Within HSE06, GaYN2 (P4/mmm, #123) is found to have a calculated band gap of 0.0 eV.
Within r2SCAN, Al6GaSb7 (R3m, #160) is found to have a calculated band gap of 0.9 eV.
ZnAl6SiN8 (Pm) (-1.5% biaxial strain in the (010) plane) was studied in HSE06@PBE, where its calculated band gap equals 4.9 eV.
AlGaInN3 (P3m1, #156) was studied in HSE06@PBE, where its calculated band gap equals 1.9 eV.
Bi3Sb5 (R3m, #160) was studied in PW91, where its calculated band gap equals 0.0 eV.
AgCu7O4 (C2/m) was studied in PBE, where its calculated band gap equals 0.6 eV.
When SnSSe (alloy, P-3m1) is measured, the band gap is 1.59 eV (nanostructure, diffuse reflectance). SnSSe (Cc, #9) (uniaxial [010] strain of +1.6%) was studied in LDA, where its calculated band gap equals 1.4 eV.
PbSi5Ge4C2 (Cm, #8) (+1% equibiaxial strain in (001)) was studied in PBEsol, where its calculated band gap equals 0.0 eV.
When MgZn2O3 (alloy, P63mc) is measured, the band gap is 3.99 eV (film, optical transmission). MgZn2O3 (P-3m1) was studied in PBE+D4, where its calculated band gap equals 1.9 eV.
Within r2SCAN, AgLi3 (Fm-3m, #225) (+2.4% biaxial (001) strain at constant perpendicular cell length) is found to have a calculated band gap of 0.0 eV.
In experiments on Sn3N4 (Fd-3m), the band gap is 1.6 eV (powder, soft X-ray absorption and emission spectroscopy). β-Sn3N4 (P63/m) was studied in MS2, where its calculated band gap equals 0.3 eV.
Within PBE+D3(BJ), VSe2 (R3m) (on the lattice of NbSe2) is found to have a calculated band gap of 0.0 eV.
A freestanding sheet of boron antimonide (in-plane strain: +2%, biaxial) was studied in HSE06@PBE, where its calculated band gap equals 0.6 eV.
Within rev-vdW-DF2, MoNbS4 (P-6m2, #187) (uniaxial [11-20] strain of -0.75%) is found to have a calculated band gap of 0.0 eV.
diphosphorus trisulfide (Pnma, #62) (in the P2Se3 lattice) was studied in HSE06@PBE, where its calculated band gap equals 1.2 eV.
hafnium zirconate (I4_1/a, #88) was studied in PBE0@PBE, where its calculated band gap equals 7.0 eV.
Within r2SCAN0, In6P3As2Sb (P-4m2, #115) is found to have a calculated band gap of 1.6 eV.
When unstrained BaSnO3 (cubic perovskite, Pm-3m) is measured, the band gap is 3.17 eV (single crystal, 5 K, optical absorption). Within RPBE, BaSnO3 (Pm-3m) (on the lattice of SrSnO3) is found to have a calculated band gap of 1.5 eV.
Within r2SCAN, MoInCsS4 (F-43m, #216) (in the CsLiMoS4 lattice) is found to have a calculated band gap of 0.0 eV.
Cs2CdSeSO6 (R3m) (at 4.5 GPa) was studied in HSE06@PBE, where its calculated band gap equals 5.1 eV.
Experiment gives ZrSe2 (phase not stated) a band gap of 1.2 eV (single crystal, 298 K, indirect, E perpendicular to c, optical transmission). zirconium(IV) selenide (P4_2/nmc, #137) was studied in LDA (VWN), where its calculated band gap equals 0.3 eV.
In experiments on unstrained Cu2CdSnS4 (I-42m), the band gap is 1.45 eV. Within r2SCAN, stannite Cu2CdSnS4 (I-42m) (on the lattice of Cu2ZnSnS4) is found to have a calculated band gap of 0.5 eV.
calcium monosilicide (F-43m, #216) was studied in PBE, where its calculated band gap equals 0.0 eV.
caesium calcium hydride (Pm-3m, #221) (+2% equibiaxial strain in (111)) was studied in PBEsol, where its calculated band gap equals 2.9 eV.